First-principles data

Crystal  Symmetry  Case  Functional  Remark  Result  lab value
YNi4In  F-43m  -  r2SCAN+rVV10  -  volume per atom 14.1 Å3/atom  -
SrRu2O6  P-31m  +1.6% biaxial strain in the (10-10) plane, other dimensions held  HISS  doubtful: the cells may differ in a second way, such as a distortion that only some of them made, so their differences needn't come from the stated change  E(ε) − E(0) -49.66 meV/atom; direction-averaged in-plane stress σ_ip (positive for tension) 1.695 GPa  -
Be2Hg3Se5  R3m, no. 160  -  r²SCAN  doubtful: the gap is so narrow that the bands may be crossed or inverted  computed E_g^dir 0.051 eV  -
ordered In0.5Ga0.5Sb  R3m, no. 160  -  r²SCAN  -  volume per atom 32.0 Å3/atom  -
PdRh2Co  I-4m2, no. 119  -  r²SCAN  -  mass per unit volume 11.22 g/cm3; mean nearest-neighbour (NN) spacing 2.681 Å; cell parameter a 3.792 Å; c lattice constant 7.642 Å; mean distance d_avg of the 12 nearest atoms from the Pd site 2.688 Å  -
ScCsSe2  R-3m, no. 166  -  B3LYP  -  computed E_g^dir 3.293 eV  -
Mg2BaS3  P-3m1, no. 164  -  GGA-PBEsol  -  m_h* (harmonic average over directions) 0.447 m_0; arithmetic mean of the Voigt and Reuss shear moduli 33.78 GPa; Young's modulus (Voigt–Reuss–Hill average) 86.00 GPa; single-crystal elastic constant C11 97.42 GPa; single-crystal elastic constant C12 42.98 GPa  -
Al2NiPt  I-4m2, no. 119  -  HSE  -  electronic density of states near the Fermi level (within about 0.2 eV) 0.183 states/eV per atom; average Fermi velocity 9.911 10⁵ m/s  -
C11b MoGe2  -  -  HISS  -  electronic density of states near the Fermi level (within about 0.2 eV) 0.052 states/eV per atom  -
Pt2IBr3  P1  -  LDA  -  computed E_g 1.06 eV  -
RhZnScO4  Imma, no. 74  -  r2SCAN+D3(BJ)  doubtful  low-frequency dielectric constant 13.1  -
ordered Mg0.5Zn0.5Te  P-4m2, no. 115  2/2 superlattice  GGA-PBEsol  -  volume per atom 30.5 Å3/atom  -
VLi3O4  I-42m, no. 121  -  HSE  -  volume per atom 10.5 Å3/atom  VLi3O4 (Pmn21): volume 10.65 Å³/atom (diffraction)
Mg5Cd2Se7  R3m, no. 160  -  r²SCAN  -  electron band mass 0.19 m_0  -
Mo2SiGe3  Amm2  -  HSE  -  Debye temperature Θ_D from the average sound velocity 609.4 K  -
CaSn2S3  P-3m1  on the lattice of CaSn2Se3  r2SCAN+SOC  -  computed E_g 0.89 eV  -